Task: estimate the r2SCAN result for Sc2TaNiOs4B2 (P4/mbm).
Answer: V/N 13 Å3/atom

Task: estimate the r2SCAN+rVV10 result for FeSnSe3 (C222).
Answer: V/N 26 Å3/atom

Q: What does r2SCAN give for Sc2MgFe (I4/mmm)?
A: The V/N is 20 Å3/atom.

Q: What does LDA give for NaCr5C9Se8 (C2/m)?
A: The V/N is 16 Å3/atom.

Q: What does r2SCAN give for W26Bi (Im-3m) (ISPIN = 1)?
A: The V/N is 16 Å3/atom.

Q: What does r2SCAN+rVV10 give for MoTe (R-3m)?
A: The V/N is 23 Å3/atom.

Q: What does PBEsol give for Mn3Zn3C (Pbcm)?
A: The V/N is 11 Å3/atom.

Task: estimate the r2SCAN+rVV10 result for CuNiCoSnS4 (I-4).
Answer: V/N 19 Å3/atom

Q: What does r2SCAN give for V2CrNi (P42/mmc)?
A: The V/N is 12 Å3/atom.

Task: estimate the r2SCAN result for Sc2ZrTaN5 (P-1).
Answer: V/N 12 Å3/atom

Task: estimate the r2SCAN+rVV10 result for CuCdSi3As5 (Fdd2).
Answer: V/N 22 Å3/atom

Q: What does r2SCAN give for AlSi (P2/m)?
A: The V/N is 18 Å3/atom.

Task: estimate the r2SCAN+rVV10 result for CoSi2Bi (P-1).
Answer: V/N 18 Å3/atom

Task: estimate the r2SCAN result for Zr2(CN2)N2 (P2_1/c).
Answer: V/N 12 Å3/atom

Q: What does r2SCAN+U give for CuFeO2 (R-3m)?
A: The V/N is 11 Å3/atom.
Measurements on CuFeO2 (P63/mmc) find a volume of 11.42 Å³/atom (diffraction).

Q: What does r2SCAN+rVV10 give for Zr2Pb (I4/mmm)?
A: The V/N is 23 Å3/atom.

Task: estimate the r2SCAN result for TmSc3O6 (I2_12_12_1).
Answer: V/N 12 Å3/atom

Task: estimate the r2SCAN+rVV10 result for MnZr3N5 (P2_1/c).
Answer: V/N 13 Å3/atom

Task: estimate the r2SCAN result for Ba2MoN2 (P-1).
Answer: V/N 24 Å3/atom

Q: What does r2SCAN give for VWSn2 (P2/c)?
A: The V/N is 23 Å3/atom.

Task: estimate the PBEsol result for W2MnB4 (Immm).
Answer: V/N 9 Å3/atom

Q: What does r2SCAN give for Ti2SiAs (Cmcm)?
A: The V/N is 16 Å3/atom.

Task: estimate the r2SCAN+rVV10 result for HoCCl6 (P-1).
Answer: V/N 27 Å3/atom

Task: estimate the r2SCAN result for Cu6Sn (R-3).
Answer: V/N 13 Å3/atom